Calculated properties

With MACE-MPA-0 (machine-learned potential), we obtain for AgMgRhH6 (F-43m) a polycrystalline longitudinal elastic wave velocity v_l of 4.267 km s⁻¹, a transverse sound velocity v_t of the polycrystalline aggregate of 1.844 km s⁻¹ and a θ_D from the mean sound velocity of 302.6 K. With HSE06, we obtain for strontium aluminosilicate (P-3, no. 147) (on the lattice of BaAl2Si2O8) a calculated smallest valence-to-conduction band gap at the same k-point of 6.521 eV. With PET-OMat-S (machine-learned potential), we obtain for Rb2K2CdP2 (R-3m, no. 166) an elastic stiffness constant C44 of 6.14 GPa, a Poisson's ratio from the Hill-averaged bulk and shear moduli of 0.276, a polycrystalline longitudinal elastic wave velocity v_l of 3.058 km s⁻¹, a transverse sound velocity v_t of the polycrystalline aggregate of 1.701 km s⁻¹ and a θ_D from the mean sound velocity of 166.1 K. Calculations on ZnPbPAs (R3m, no. 160) with PET-OMAD-S (machine-learned potential) yield an elastic stiffness constant C44 of 17.58 GPa, a Poisson's ratio from the Hill-averaged bulk and shear moduli of 0.294, a polycrystalline longitudinal elastic wave velocity v_l of 3.698 km s⁻¹, a transverse sound velocity v_t of the polycrystalline aggregate of 1.997 km s⁻¹ and a θ_D from the mean sound velocity of 228.0 K. Calculations on Mg2TaIn (P4/mmm) with r2SCAN yield a near-Fermi-level density of states (DOS, window half-width ≈ 0.2 eV) of 0.356 states/eV per atom, a mean magnitude of the group velocity on the Fermi surface of 5.257 10⁵ m/s, a directionally averaged bare plasma frequency of 4.070 eV, an unscreened plasma energy in the basal plane of 4.138 eV, an unscreened plasma frequency along c of 3.930 eV and a (ρλ)_avg over directions of 20.11 10⁻¹⁶ Ω m². Calculations on Ti3Ir2PtAl3 (P-62m, no. 189) with BLYP yield an enthalpy of formation of -0.96 eV atom⁻¹. Calculations on sulfur (C2221, no. 20) (+1.5% biaxial strain in the (001) plane) with DD-RSH-CAM (remark: doubtful: the k-points may have missed a band edge, or a crossing of bands) yield a calculated bandgap energy of 3.69 eV. In experiments on unstrained S (native sulfur, Fddd), the band gap is 2.6 eV (approximate). Calculations on chromium disilicide (I4/mmm, no. 139) with r2SCAN yield a near-Fermi-level density of states (DOS, window half-width ≈ 0.2 eV) of 0.061 states/eV per atom. With PBEsol, we obtain for Cu3Au-type MnNi3 (-1% uniaxial strain along [110]) an average volume per atom of 10.7 Å³ per atom. In the lab, unstrained MnNi3 (Pm-3m) shows a volume of 11.60 Å³/atom (diffraction). Calculations on Sr2Au2NiO2Se2 (I4/mmm) with r2SCAN (remark: doubtful) yield an enthalpy of formation of -1.35 eV atom⁻¹. With PET-MAD-S 1.6 (machine-learned potential), we obtain for BeHg3TeS3 (R3m) (remark: without LO-TO splitting) an ω_max(Γ) of 535 cm-1. Calculations on tantalum phosphide (I41md, no. 109) with PBEsol (remark: without LO-TO splitting) yield an ω_max(Γ) of 409 cm-1. In experiments on it, the highest zone-centre phonon is 411 cm⁻¹ (single crystal, Raman at room temperature). Calculations on Cu3AsTe2Se2 (C2) (+1% uniaxial strain along [001]) with PBEsol yield an average volume per atom of 23.4 Å³ per atom. With HSE06, we obtain for FeSi-type RuGe (-3% uniaxial strain along [001]) (remark: doubtful) a calculated smallest valence-to-conduction band gap at the same k-point of 0.507 eV. When unstrained RuGe (B20 cubic, P213) is measured, the band gap is 0.15 eV (ceramic, electrical resistivity). With HISS, we obtain for ScInSSe (R3m, no. 160) a calculated smallest valence-to-conduction band gap at the same k-point of 2.307 eV. Calculations on Cs2RbNa3As2 (R-3m, no. 166) with PBEsol yield an average volume per atom of 38.7 Å³ per atom.